Calculated properties

With r²SCAN+D3(BJ), we obtain for Pt3SeS5 [P3m1] an average volume per atom of 19.0 A^3/atom.

Calculations on h-Al₂Ti (-3% equibiaxial strain in (100), other strain components zero) with PBEsol+DMFT yield a long-time d-shell moment in the paramagnet (maximum over sites) of 0.131 μB, a maximum equal-time d-shell moment of 1.651 μB and a quasiparticle mass renormalisation of 1.149.

Calculations on Ga7P4As3 [R3m] with PET-OMat-S (machine-learned potential) yield an average volume per atom of 22.1 A^3/atom.

With PET-OMat-S (machine-learned potential), we obtain for CGaLu₃ [Pm3̄m] a min. optical phonon freq. at Γ (imag. as negative) of 72.97 cm-1.

With HSE, we obtain for AgF₆PdRb₂ [Fm3̄m] an average volume per atom of 16.9 A^3/atom.

With mBEEF, we obtain for Mo2NiRh [Pmm2] (remark: doubtful: it includes the strain energy of another functional's geometry) a ΔE_f of -0.09 eV per atom.

With r²SCAN, we obtain for CaGe₄O₉ [C2] (+1% (010) biaxial strain) a static dielectric constant of 12.1.

With r²SCAN+rVV10, we obtain for O₂Pt₃Se₃Te [Cm] an average volume per atom of 19.1 A^3/atom.

With MACE-MPA-0 (machine-learned potential), we obtain for Ni₂PdZn [P4/mmm] a Hill-averaged shear modulus G_H of 61.47 GPa, a Young's modulus (Voigt–Reuss–Hill average) of 162.2 GPa, an elastic constant C11 of 195.1 GPa, an elastic constant C12 of 136.7 GPa, an elastic constant C13 of 123.2 GPa and an elastic constant C33 of 192.8 GPa.

Calculations on AgC₂Na [P4/mmm] with PET-MAD-S 1.6 (machine-learned potential) yield a min. optical phonon freq. at Γ (imag. as negative) of 119.8 cm-1.

Measurements on GaP0.25As0.75 (alloy, F-43m) find a band gap of 1.72 eV (film, photoluminescence). Calculations on ordered GaP₀.₂₅As₀.₇₅ [P4̄m2] with PBEsol+SOC yield a calculated bandgap of 0.67 eV.

With r²SCAN+D3(BJ)-ATM, we obtain for GePdPt [P6₃mc] an electronic DOS in a window of about ±0.2 eV centered on the Fermi energy of 0.310 states/eV per atom.

Calculations on SrZn2GaSi [I4mm] with TM yield a ΔE_f of -0.37 eV per atom.

Calculations on F₆Li₂NaZn [Fm3̄m] with r²SCAN+SOC yield an average volume per atom of 12.9 A^3/atom.

Calculations on SrAuSi3 [I4mm] with GGA-PBEsol yield an e-ph resistivity at 300 K (I ∥ ab) of 14.96 μΩ·cm, a c-axis resistivity due to electron-phonon scattering at 300 K of 61.32 μΩ·cm, an electron-phonon interaction constant lambda of 0.408 and an electron mean free path λ (300 K) of 9.390 nm.

With WC, we obtain for GeSSeSr [P4/mmm] an incompressibility of 57 GPa.

With GGA-PBEsol, we obtain for MnPd₅ [Cmmm] an incompressibility of 188 GPa.

With PBEsol0, we obtain for MgSe₂Te₂Zn₃ [P3m1] a calculated min. direct gap of 2.228 eV.

With PET-MAD-S 1.6+D3(BJ) (machine-learned potential), we obtain for Ba₂O₆PbSn [C2/m] (remark: without LO-TO splitting) an ω_max(Γ) of 704 cm-1.

With GGA-PBEsol, we obtain for AgBrCl₃In [P1] an incompressibility of 4 GPa.

Calculations on BeCd₃S₄ [P4̄3m] (-0.5% (001) biaxial strain) with M08-HX yield a calculated min. direct gap of 4.876 eV.

With GGA-PBEsol, we obtain for AuInTe₄ [C2/m] (+3% (001) biaxial strain) (remark: without LO-TO splitting) an ω_max(Γ) of 148 cm-1.

With HSE03, we obtain for CCdHf₂ [R3m] a calculated bandgap of 0.00 eV.

With AM05, we obtain for CdO₃Sr₂ [Imm2] (remark: without LO-TO splitting) an ω_max(Γ) of 481 cm-1.